Within B3LYP, molybdenum(III) bromide (MoBr₃) [Pmmn] (remark: it relaxed far from the starting structure; in its own antiferromagnetic order) is found to have a total magnetic moment per atom of 0.0 μ_B/atom.
Within PBE, cubic cobalt diselenide is found to have a total magnetic moment per atom of 0.3 μ_B/atom.
Within r2SCANh, MgZn2-type HfMn₂ (remark: in its own antiferromagnetic order) is found to have a total magnetic moment per atom of 0.0 μ_B/atom.
CaC2-type cerium dicarbide was studied in vdW-DF3-opt2, where its total magnetic moment per atom equals 0.0 μ_B/atom.
Within optB88-vdW, orthorhombic LaFeO3 [Pnma] is found to have a total magnetic moment per atom of 0.6 μ_B/atom. Experiment gives it a saturation moment per atom of 0.0088 μB (orthorhombic perovskite, single crystal, in a saturating field, weak ferromagnetic moment of canted antiferromagnet, bulk).
Within revPBE+D3, caesium manganese bromide (CsMnBr₃) [P6₃/mmc] (remark: D3 may have made this false; in its own antiferromagnetic order) is found to have a total magnetic moment per atom of 0.0 μ_B/atom.
CeIn₃ [Pm-3m] was studied in rev-vdW-DF2 (remark: in its own antiferromagnetic order), where its total magnetic moment per atom equals 0.0 μ_B/atom.
cubic nickel disulphide was studied in PBE+D3 (remark: D3 may have made this false; in its own antiferromagnetic order), where its total magnetic moment per atom equals 0.0 μ_B/atom.
Within RPBE, MnV2O4 [Fd-3m] is found to have a total magnetic moment per atom of 0.1 μ_B/atom. In experiments on it, the saturation moment per atom is 0.293 μB (spinel).
ZrCl3 [P63/mcm] was studied in r2SCANh (remark: in its own antiferromagnetic order), where its total magnetic moment per atom equals 0.0 μ_B/atom.
Within PBE+D3, haydeeite (Cu₃Mg(OH)₆Cl₂) (remark: in its own antiferromagnetic order) is found to have a total magnetic moment per atom of 0.0 μ_B/atom.
rock-salt chromium(III) nitride was studied in vdW-DF3-opt2 (remark: in its own antiferromagnetic order), where its total magnetic moment per atom equals 0.0 μ_B/atom.
magnetite (triiron tetraoxide) [Fd-3m] was studied in RPBE, where its total magnetic moment per atom equals 0.6 μ_B/atom. When Fe3O4 (Fd-3m) is measured, the saturation moment per atom is 0.6 μB (spinel, from saturation magnetisation).
Within PBE, AlB2-type VB2 [P6/mmm] is found to have a total magnetic moment per atom of 0.0 μ_B/atom.
perovskite YTiO3 [Pnma] was studied in HSE06+D3, where its total magnetic moment per atom equals 0.2 μ_B/atom. As measured, it has a saturation moment per atom of 0.16 μB (orthorhombic GdFeO3-type perovskite, single crystal, magnetometry).
Within HSE06, berthierite (FeSb₂S₄) (remark: in its own antiferromagnetic order) is found to have a total magnetic moment per atom of 0.0 μ_B/atom.
Within HSE06, α-dicobalt silicate is found to have a total magnetic moment per atom of 0.2 μ_B/atom.
pyrite-type MnSe2 [Pa-3] was studied in HSEsol (remark: in its own antiferromagnetic order), where its total magnetic moment per atom equals 0.0 μ_B/atom. When MnSe2 (P-3m1) is measured, the saturation moment per atom is 1.3 μB (monolayer, film, approximate, MBE-grown on GaSe-seeded GaAs).
Within optB88-vdW, ScOs₂ [P6₃/mmc] is found to have a total magnetic moment per atom of 0.0 μ_B/atom.
TiCoSn [F-43m] was studied in PBEsol, where its total magnetic moment per atom equals 0.2 μ_B/atom. In the lab, it shows a saturation moment per atom of 0.119 μB (C1_b half-Heusler).
GdAg₂ [I4/mmm] was studied in PBEsol (remark: in its own antiferromagnetic order), where its total magnetic moment per atom equals 0.0 μ_B/atom.
Within r²SCAN, α-manganic oxide [Pbca] (remark: in its own antiferromagnetic order) is found to have a total magnetic moment per atom of 0.0 μ_B/atom.
Within vdW-DF-cx, Sr₂Co₂O₅ [Ima2] is found to have a total magnetic moment per atom of 0.1 μ_B/atom.
MnNi [P4/mmm] was studied in PBE (remark: in its own antiferromagnetic order), where its total magnetic moment per atom equals 0.0 μ_B/atom.
Within MS2, manganese distannide (MnSn₂) [I4/mcm] (remark: in its own antiferromagnetic order) is found to have a total magnetic moment per atom of 0.0 μ_B/atom.
Within OFR2, C15 LuFe₂ [Fd-3m] is found to have a total magnetic moment per atom of 1.0 μ_B/atom. Experiment gives it a saturation moment per atom of 1 μB (upper end of the range 2.85-3.00 quoted from two earlier measurements).
cobalt(II,III) sulfide (Co₃S₄) [Fd-3m] was studied in BEEF-vdW (remark: in its own antiferromagnetic order), where its total magnetic moment per atom equals 0.0 μ_B/atom.
LaCoGe₃ [I4mm] was studied in r2SCAN+rVV10, where its total magnetic moment per atom equals 0.0 μ_B/atom.
Ce₁₅B₈N₂₅ [R-3c] was studied in B3LYP, where its total magnetic moment per atom equals 0.2 μ_B/atom.
thulium nickel borocarbide (TmNi₂B₂C) [I4/mmm] was studied in LAK (remark: 4f moments left out), where its total magnetic moment per atom equals 0.0 μ_B/atom.
V5Ge3 [I4/mcm] was studied in SCAN (remark: in its own antiferromagnetic order), where its total magnetic moment per atom equals 0.0 μ_B/atom.
Within HSEsol, NiNb2O6 [Pbcn] is found to have a total magnetic moment per atom of 0.2 μ_B/atom.